Simulation summary

RhNiCuAl3 (space group Amm2) was studied in r2SCAN, where its volume per atom equals 12.7 Å^3/atom.

TlAgTe₂ (space group I4̄m2, #119) was studied in r2SCAN, where its volume per atom equals 30.0 Å^3/atom. Measurements on it find a volume of 29.23 Å³/atom (diffraction).

SnCu₂Ag (space group Pmn2₁, #31) (under biaxial strain of -1% in the (001) plane) was studied in PET-OMAD-S (machine-learned potential), where its volume per atom equals 15.2 Å^3/atom.

PZT 50/50 (space group P4/mmm, #123) (at 7.5 gigapascals) was studied in MACE-MPA-0 (machine-learned potential), where its volume per atom equals 13.1 Å^3/atom.

Within PBEsol, In2Ga2SiO8 (space group C2/m) is found to have a volume per atom of 12.1 Å^3/atom.

CuNi₂Co (space group P3m1, #156) was studied in PBEsol, where its volume per atom equals 10.6 Å^3/atom.

Within MACE-MPA-0 (machine-learned potential), ZnK₆S₄ (space group P6₃mc, #186) (ε_[112̄0] = +0.75%, uniaxial) is found to have a volume per atom of 29.7 Å^3/atom.

BiNb2SbS4 (space group P-3m1) was studied in r2SCAN, where its volume per atom equals 21.6 Å^3/atom.

Al₂Mg₃N₄ (space group C2/c, #15) (ε_[100] = +2.4%, uniaxial) was studied in PBE, where its volume per atom equals 11.2 Å^3/atom.

Within PBEsol, InScSi₂O₇ (space group C2, #5) is found to have a volume per atom of 11.8 Å^3/atom.

Within PET-MAD-S 1.6 (machine-learned potential), NiTi₃Si₄ (space group Pmm2, #25) (at 4 gigapascals) is found to have a volume per atom of 13.6 Å^3/atom.

Within PBE+D3(BJ), W₂S₃Se (space group Cm, #8) (under biaxial strain of +2% in the (100) plane) is found to have a volume per atom of 18.5 Å^3/atom.

Within SevenNet-l3i5+D3(BJ) (machine-learned potential), AlB3N4 (space group P-6m2) is found to have a volume per atom of 11.7 Å^3/atom.

aluminum niobate (space group P4̄m2, #115) was studied in PBEsol, where its volume per atom equals 9.7 Å^3/atom.

Within PET-MAD-S 1.6 (machine-learned potential), ScYN₂ (space group P3m1, #156) (ε_[0001] = +1%, uniaxial) is found to have a volume per atom of 13.1 Å^3/atom.

yttrium tantalate (space group I4̄m2, #119) (under biaxial strain of +0.8% in the (001) plane) was studied in r2SCAN, where its volume per atom equals 14.8 Å^3/atom. Experiment gives unstrained YTaO4 (P2/c) a volume of 12.21 Å³/atom (diffraction).

Within PET-MAD-S 1.6 (machine-learned potential), AlCuRu (space group F4̄3m, #216) is found to have a volume per atom of 14.8 Å^3/atom.

Within SevenNet-l3i5 (machine-learned potential), SnHfSr₂N₄ (space group C2/m, #12) is found to have a volume per atom of 14.6 Å^3/atom.

Within PBE, Ge₅Sn (space group I4̄m2, #119) is found to have a volume per atom of 25.9 Å^3/atom.

GdNaO₂ (space group I4₁/amd, #141) was studied in PBE, where its volume per atom equals 14.5 Å^3/atom. As measured, it has a volume of 14.28 Å³/atom (diffraction).

Within PBEsol, erbium arsenide (space group Fm3̄m, #225) is found to have a volume per atom of 23.4 Å^3/atom. As measured, it has a volume of 23.54 Å³/atom (diffraction).

Within PBEsol, HfTiSr₂O₆ (space group P4/mmm, #123) is found to have a volume per atom of 12.8 Å^3/atom.

Within PET-OMat-S (machine-learned potential), YNiSb (space group F-43m) is found to have a volume per atom of 21.4 Å^3/atom. Experiment gives YNiSb (F-43m) a volume of 20.96 Å³/atom (diffraction).

Ga₆SbAs₅ (space group P3m1, #156) was studied in PBEsol, where its volume per atom equals 24.0 Å^3/atom.